Calculated properties

MnFe2Ni3 [P4/mmm], +1% (001) biaxial strain, out-of-plane dimension fixed
functional: DFT-PBEsol
net magnetization: 1.33 μB per atom

B2 AuCd [Pm-3m], +0.5% biaxial strain in the (110) plane
functional: PET-OMAD-S (machine-learned potential)
atomic volume: 18.3 A^3/atom
measured: unstrained AuCd (Pm-3m): volume 18.30 Å³/atom (diffraction)

rocksalt CaO, P = 8 GPa
functional: DFT-PBE
computed E_gap: 3.64 eV
measured: CaO (Fm-3m) at ambient pressure: band gap 7.0 eV

Y2Sc3N5 [R-3m]
functional: PET-OMat-S+D3(BJ) (machine-learned potential)
lowest optical phonon frequency at Γ (imaginary shown as negative): 101.1 cm^-1

WMoN2 [Pmm2], +2% biaxial strain in the (010) plane, other dimensions held
functional: SevenNet-0 (machine-learned potential)
energy relative to the unstrained structure: 17.58 meV atom⁻¹
direction-averaged in-plane stress σip (positive for tension): 13.14 GPa

GaB3N2As2 [Pmm2], P = 8 GPa
functional: GFN1-xTB (tight binding)
remark: doubtful: it relaxed to a cell whose proportions differ from the given one's by over 8%
atomic volume: 11.3 A^3/atom

LiMnO2 [Pmmn], +1.5% biaxial strain in the (010) plane
functional: DFT-r2SCAN
atomic volume: 9.2 A^3/atom
measured: unstrained LiMnO2 (Pmmn): volume 9.23 Å³/atom (diffraction)

Tl2BiSbS4 [C2/m], applied [100]–[010] shear of +3%
functional: DFT-r2SCAN
computed E_gap: 0.25 eV

face-centered cubic Ba
functional: DFT (LDA)
density of electronic states g(E) within roughly 0.4 eV on either side of the Fermi level: 1.306 states/eV per atom
energy relative to bcc: 85.25 meV atom⁻¹

YInSc5N7 [Cm], -2% biaxial strain in the (001) plane
functional: PET-OMAD-S (machine-learned potential)
atomic volume: 11.5 A^3/atom

PtNiCu2 [C2/m], P = 3 GPa
functional: DFT-PBE
atomic volume: 12.5 A^3/atom

CuAu-ordered Ga2PAs [P-4m2], on the lattice of Al2PAs
functional: GW (G0W0 from PBE)
computed E_gap: 1.70 eV
measured: unstrained GaP0.5As0.5 (alloy, F-43m): band gap 2.05 eV

KLaRu2O6 [P4/mmm], -3% biaxial strain in the (100) plane
functional: SevenNet-l3i5 (machine-learned potential)
energy relative to the unstrained structure: 22.05 meV atom⁻¹
direction-averaged in-plane stress σip (positive for tension): -9.252 GPa

PtS2, nanosheet, at the lattice parameters of PtSe2
functional: DFT-PBEsol
computed E_gap: 1.39 eV

Sc2Mo4Al3C3 [Cmcm], +1.6% (001) biaxial strain, out-of-plane dimension fixed
functional: DFT-PBE
average nearest-neighbor distance: 2.291 Å
min. Al–1NN distance: 2.740 Å
maximum distance from Al to its first-shell neighbors: 2.842 Å

NaCl-type CdTe
functional: DFT (LDA)
elastic stiffness constant C44: 17.23 GPa
Poisson's ratio (Hill): 0.330
longitudinal wave velocity of the polycrystalline aggregate: 3.528 km s⁻¹
polycrystalline shear wave velocity: 1.776 km s⁻¹
θD^el: 199.4 K
measured: CdTe (F-43m): Poisson's ratio 0.4; CdTe (sphalerite, F-43m): Debye temperature 164 K (0 K); CdTe (zincblende, F-43m): longitudinal speed of sound 3.4 km/s (300 K), transverse speed of sound 1.7 km/s (300 K)